Calculated properties

PbGe11 (P3m1) by PET-OMAD-S (machine-learned potential) → cell volume per atom 24 Å3/atom
SnPbBa2O6 (P4/mmm), ε_biax = +1% in the (001) plane by SevenNet-l3i5 (machine-learned potential) → cell volume per atom 16 Å3/atom
MnP-type NiSi (Pnma), -0.8% biaxial strain in the (001) plane by DFT (PBEsol) → cell volume per atom 12 Å3/atom [expt.: unstrained NiSi (Pnma): volume = 12.09 Å³/atom (diffraction)]
Al2SiO5 (C2/c) by rigid-ion Morse (force field) → cell volume per atom 8 Å3/atom [expt.: Al2SiO5 (P-1): volume = 9.19 Å³/atom (diffraction)]
Zn2MnBa (P4/mmm), treated as non-magnetic by DFT (PBE) → cell volume per atom 20 Å3/atom
vacancy-ordered double perovskite Cs2SnCl6 (Fm-3m) by r2SCAN meta-GGA → cell volume per atom 32 Å3/atom [expt.: volume = 30.77 Å³/atom (diffraction)]
AlFeBi2O6 (R3), ε_biax = +3% in the (0001) plane by MACE-MPA-0 (machine-learned potential) (remark: not the ground state) → cell volume per atom 13 Å3/atom
GeSiCSn (Pm), -0.5% biaxial strain in the (010) plane by DFT (PBEsol) → cell volume per atom 18 Å3/atom
AgSb2Au (Cmmm), 4.5 GPa by DFT (PBE) → cell volume per atom 22 Å3/atom
Nb6AsP5 (C2) by CHGNet 0.3.0 (machine-learned potential) → cell volume per atom 16 Å3/atom
Ba2TiTaO6 (P4/mmm) by PBE+U → cell volume per atom 14 Å3/atom
MoTiP (Pmn21), ε_biax = +1.2% in the (001) plane by PET-MAD-S 1.6 (machine-learned potential) → cell volume per atom 14 Å3/atom
Ta2O5 (Pmmn), ε_biax = +0.5% in the (100) plane by DFT (PBEsol) → cell volume per atom 14 Å3/atom [expt.: unstrained Ta2O5 (Pmmm): volume = 12.73 Å³/atom (diffraction)]
MnAgLiF6 (P-3) by PBE+U → cell volume per atom 13 Å3/atom
FeEu3O (Pm-3m), ε_biax = -2% in the (110) plane by DFT (PBE) → cell volume per atom 24 Å3/atom
SrPbAsBr (Pmm2) by PET-MAD-S 1.6+D3(BJ) (machine-learned potential) → cell volume per atom 43 Å3/atom
SbGaSe2Te (R3m) by PBE+D3(BJ) → cell volume per atom 26 Å3/atom
NbO (Pm-3m) by MACE-MPA-0 (machine-learned potential) → cell volume per atom 13 Å3/atom [expt.: volume = 12.44 Å³/atom (diffraction)]
KO4Cl (I41/a) by PET-OMAD-S (machine-learned potential) → cell volume per atom 15 Å3/atom [expt.: KO4Cl (Pnma): volume = 14.80 Å³/atom (120 K, diffraction)]
Zn2CdS3 (R3), ε_biax = +2% in the (0001) plane by Stillinger-Weber (force field) → cell volume per atom 22 Å3/atom
CuZnSn2O6 (R3) by DFT (PBE) → cell volume per atom 12 Å3/atom
K2S3 (Cmc21), ε_biax = +3% in the (001) plane by PET-OMAD-S (machine-learned potential) → cell volume per atom 27 Å3/atom [expt.: unstrained K2S3 (Cmc21): volume = 27.08 Å³/atom (diffraction)]
Sn3Si (P-4m2) by DFT (PBEsol) → cell volume per atom 31 Å3/atom
ZnSnSeTe (R3m) by PET-OMAD-S (machine-learned potential) → cell volume per atom 24 Å3/atom